DFT results

Compound	Space group	experiment	Method	Average volume per atom [A^3/atom]
K4ZnP2	R-3m	volume = 34.53 Å³/atom (diffraction)	PBE+D3	34